DFT results

C16H8F6O6S2 (P-1); rVV10; volume 11.1 Å³ per atom; vs experiment: volume = 11.34 Å³/atom (100 K, diffraction)
rhombohedral ZnAu2PdY4 (R-3m); r2SCAN+rVV10; volume 22.2 Å³ per atom
monoclinic Pb5SrTe6 (C2/m); r²SCAN; volume 35.5 Å³ per atom
tetragonal Pd4La2Si4ON (P4/mmm); MACE-MPA-0 (machine-learned potential); volume 16.3 Å³ per atom